Within PBE, S5TeZn6 (Cm, No. 8) (+1% strain applied along the [100] axis) is found to have a reciprocal of the direction-averaged inverse hole effective mass of 0.314 m_0, a strain-induced change in total energy of 0.518 meV per atom and a uniaxial stress (tension positive) of 0.815 GPa.
NbSe4Sn (P-3m1, No. 164) was studied in PBE+D3(BJ), where its crystal density equals 6.313 g/cm3, its ⟨d_NN⟩ equals 2.659 Å, its lattice parameter a equals 3.647 Å, its c lattice constant equals 12.05 Å and its average of the 6 shortest interatomic distances from the Nb site equals 2.637 Å.
ordered Nb0.5Ta0.5C (P4/mmm, No. 123) was studied in optB86b-vdW (remark: without LO-TO splitting), where its highest Γ-point phonon frequency equals 604 cm⁻¹.
C5Ti2V2W (R3m, No. 160) (biaxially strained by +2.4% in the (0001) plane, cell otherwise fixed) was studied in PBE, where its ⟨d_NN⟩ equals 2.160 Å, its shortest C nearest-neighbour distance equals 2.106 Å and its distance from carbon to the furthest atom in its first coordination sphere equals 2.202 Å.
Within PBEsol, Ca (I4/mmm, No. 139) is found to have a density of electronic states g(E) within roughly 0.2 eV on either side of the Fermi level of 1.417 states/eV per atom and a mean carrier speed at the Fermi energy of 3.046 10⁵ m/s.
B3N2Sb (C2/m, No. 12) was studied in LDA, where its density of electronic states g(E) within roughly 0.4 eV on either side of the Fermi level equals 0.107 states/eV per atom.
Within PBEsol, Ba2RuTaO6 (P4/mmm) (+3.6% biaxial strain in the (001) plane) is found to have an atomic volume of 14.0 Å^3/atom.
Within PET-OMat-S (machine-learned potential), GdRh2 (Fd-3m) is found to have an atomic volume of 18.1 Å^3/atom.
Within PBEsol, WC-type NV is found to have a second-order elastic constant C33 of 952.2 GPa and a second-order elastic constant C44 of 296.7 GPa.
Within optB86b-vdW, AuCoSn8 (C222, No. 21) is found to have an atomic volume of 23.9 Å^3/atom.
GaIn3SSe3 (P3m1, No. 156) ((0001) biaxial strain, ε = -1.2%) was studied in PBE+D3(BJ), where its lattice parameter a equals 3.881 Å, its c lattice constant equals 16.49 Å, its crystal density equals 5.274 g/cm3, its ⟨d_NN⟩ equals 2.574 Å, its shortest S nearest-neighbour distance equals 2.535 Å and its distance from sulfur to the furthest atom in its first coordination sphere equals 2.535 Å.
Within PBE+U, Ag3FeNi2O6 (C2/m, No. 12) is found to have a ΔH_f of -0.89 eV per atom.
Within SevenNet-0 (machine-learned potential), HfZr3N4 (C2/m) is found to have a polycrystalline shear modulus in the Voigt-Reuss-Hill approximation of 98.35 GPa, a polycrystalline Young's modulus (Hill) of 262.5 GPa, a Voigt-Reuss-Hill Poisson ratio ν_VRH of 0.335, a polycrystalline P-wave velocity of 6.754 km/s, a transverse wave speed c_T in a polycrystalline solid of 3.366 km/s and a Debye temperature (elastic) of 489.1 K.
PtSn4 (Ccce, No. 68) was studied in optB88-vdW, where its density of electronic states g(E) within roughly 0.2 eV on either side of the Fermi level equals 0.321 states/eV per atom.
Ta3Te4 (P63/m, No. 176) was studied in rSCAN (remark: doubtful: it includes the strain energy of another functional's geometry), where its ΔH_f equals -0.34 eV per atom.
Within HSE06@PBE, ordered Sn0.5Si0.5Se2 (Fmm2, No. 42) is found to have a theoretical electronic band gap of 1.81 eV.
A nanosheet of FeO4Rh (using the FeCoO4 cell parameters) was studied in PBE, where its density of electronic states g(E) within roughly 0.2 eV on either side of the Fermi level equals 0.586 states/eV per atom, its spin polarisation in the vicinity of the Fermi level equals -54.49 % and its largest on-site spin moment equals 2.021 μB.
Within PET-OMat-S (machine-learned potential), CGeSi2 (P3m1, No. 156) ((11-20) biaxial strain, ε = -0.8%) is found to have a strain-induced change in total energy of 1.336 meV per atom and an avg. in-plane stress (+ = tension) of -1.768 GPa.
Within PET-OMat-S (machine-learned potential), Cd2SeTe (R3m) (on the lattice of Hg2SeTe) is found to have a polycrystalline shear modulus in the Voigt-Reuss-Hill approximation of 13.91 GPa, a polycrystalline Young's modulus (Hill) of 36.69 GPa, a second-order elastic constant C11 of 55.97 GPa, a second-order elastic constant C12 of 23.97 GPa, a second-order elastic constant C13 of 20.78 GPa and a second-order elastic constant C33 of 61.01 GPa.
Within PBE, MoO9W2 (Cmmm, No. 65) (-1.6% strain applied along the [001] axis) is found to have a lattice parameter a of 7.468 Å, a lattice parameter b of 12.91 Å, a c lattice constant of 3.768 Å, a crystal density of 5.556 g/cm3, a ⟨d_NN⟩ of 1.901 Å and a shortest Mo nearest-neighbour distance of 1.884 Å.
ordered Si0.25Ge0.75 (P-4m2, No. 115) ((001) biaxial strain, ε = -1%) was studied in PET-MAD-S 1.6 (machine-learned potential), where its atomic volume equals 21.9 Å^3/atom.
Within r2SCAN, BiCa4OSb (I4mm, No. 107) is found to have a CBM effective mass of 0.24 m_0.
PtPdSe2S2 (P21/c) (-0.8% biaxial strain in the (001) plane) was studied in PBEsol, where its reciprocal of the direction-averaged inverse hole effective mass equals 0.611 m_0, its strain-induced change in total energy equals 1.122 meV per atom and its avg. in-plane stress (+ = tension) equals -1.001 GPa.
MnPTe3 (C2, No. 5) was studied in rev-vdW-DF2, where its largest on-site spin moment equals 2.492 μB.
Within PBE+D3(BJ), ordered AlTe0.5Se0.5 (P-6m2, No. 187) ([11-20], [0001] shear strain component = +1.5%) is found to have a theoretical min. direct gap of 1.224 eV.
Within PBE, F2HfO2Pb (R3m, No. 160) (remark: doubtful) is found to have a CBM effective mass of 0.50 m_0.
Measurements on unstrained Se (hexagonal selenium, P3121) find a band gap of 1.8 eV (quoted experimental value). Se (Pmma) (-1.5% biaxial strain in the (001) plane) was studied in r2SCAN+D4, where its theoretical electronic band gap equals 0.00 eV.
Within PBEsol, AuFeV2 (P4/mmm, No. 123) (under 4 GPa) (remark: doubtful) is found to have a magnetization M of 0.17 μB per atom.
A nanosheet of BrClO2V2 was studied in PBEsol, where its theoretical electronic band gap equals 0.00 eV.
In the lab, Ga0.25Al0.75N (alloy, wurtzite, P63mc) shows a band gap of 5.25 eV (film, 300 K, deep-UV photoluminescence). Within HSE06@PBE, ordered Ga0.25Al0.75N (P3m1, No. 156) (uniaxial [0001] strain of +1.6%, laterally clamped) is found to have a theoretical electronic band gap of 4.50 eV.
In experiments on Sb (Pm-3m), the volume is 31.55 Å³/atom (diffraction). Sb (Pm-3m) was studied in PBE, where its atomic volume equals 30.0 Å^3/atom.
ordered SnS1.25Se0.75 (Cm, No. 8) (Cm ordering, 33% unlike pairs) was studied in PBE+D3(BJ), where its lattice parameter a equals 24.41 Å, its lattice parameter b equals 3.734 Å, its c lattice constant equals 6.461 Å, its crystal density equals 5.100 g/cm3, its ⟨d_NN⟩ equals 2.624 Å and its angle between the a and c axes of the conventional cell equals 105.3 °.